Li₃Sc₃TiSe₈ [R3̄m, No. 166] by r²SCAN => volume 22 Å³/atom
Hf₂NbMn [P4/mmm, No. 123] by r²SCAN => volume 19 Å³/atom
Sc₂(SeO₃)₃·3H₂O [R3c, No. 161] by r²SCAN => volume 12 Å³/atom [measured: volume = 12.14 Å³/atom (diffraction)]
BaPt₅Ge₃ [Cmcm, No. 63] by r²SCAN => volume 19 Å³/atom
C2H12Cl4N6Zn [P-1] by r2SCAN+rVV10 => volume 12 Å³/atom [measured: volume = 12.65 Å³/atom (295 K, diffraction)]
PaMnH₆ [R3̄m, No. 166] by r²SCAN => volume 7 Å³/atom
CuZnPdF₆ [C2/c, No. 15] by r2SCAN+U => volume 12 Å³/atom
MgAuZn₃ [P2₁/m, No. 11] by r²SCAN => volume 17 Å³/atom
La₅RhSn₂ [Pbam, No. 55] by r²SCAN => volume 32 Å³/atom
Cs2RbCr2Br7 [I4/mmm] by r2SCAN+U+rVV10 => volume 32 Å³/atom
HfTi₃Rh₆ [P2₁/m, No. 11] by r²SCAN => volume 15 Å³/atom
Y₆ZnSe₄ [Cmcm, No. 63] by r2SCAN+rVV10 => volume 25 Å³/atom